high-pressure delta-divanadium pentoxide by r2SCANh => calculated bandgap 2.47 eV; vs experiment: V2O5 (orthorhombic Pmmn): optical gap 2.08 eV (powder, 300 K, UV-vis diffuse reflectance)
AgMnF6 (P-1, #2) by r2SCAN+U => calculated bandgap 0.62 eV
β-HgS (F-43m) by r²SCAN => calculated bandgap 0.00 eV; vs experiment: HgS (F-43m): optical gap 0.54 eV (film, absorption edge from transmission and reflection)
tetragonal AcGe$_{2}$ (I4$_{1}$/amd) by r²SCAN => calculated bandgap 0.00 eV
monoclinic Zn$_{14}$InGa$_{3}$O$_{20}$ (P2/m) by GGA-PBEsol => calculated bandgap 0.88 eV
monoclinic CuGa$_{2}$O$_{3}$(OH) (P2$_{1}$/m) by HSE => calculated bandgap 2.84 eV
monoclinic LaBiMg$_{17}$O$_{20}$ (P2$_{1}$/m) by r2SCAN+U => calculated bandgap 0.16 eV
orthorhombic CsRh$_{4}$Pd$_{6}$Zn$_{4}$As$_{4}$ (Cmmm) by r2SCAN+rVV10 => calculated bandgap 0.00 eV
monoclinic AgZn$_{6}$AlTe$_{2}$S$_{6}$ (Cm) by HSE => calculated bandgap 2.80 eV
C12As4N12BrF31 (P1) by HSE06+D3 => calculated bandgap 4.89 eV
CaAlGeN3 (P21) by HSE => calculated bandgap 4.63 eV
K8HC13O(OH)7 (P-1) by HSE => calculated bandgap 0.27 eV
cubic Nb$_{3}$Re (Fm$\bar{3}$m) by r²SCAN => calculated bandgap 0.00 eV
NbIrTi6Hf16O48 (Cmmm) by r2SCANh => calculated bandgap 2.16 eV
orthorhombic Hf$_{3}$Si$_{3}$As$_{2}$Te (Pnma) by r²SCAN => calculated bandgap 0.00 eV
hexagonal Ba$_{3}$Sr$_{3}$Ga$_{2}$N$_{6}$ (P$\bar{6}$) by HSE => calculated bandgap 1.12 eV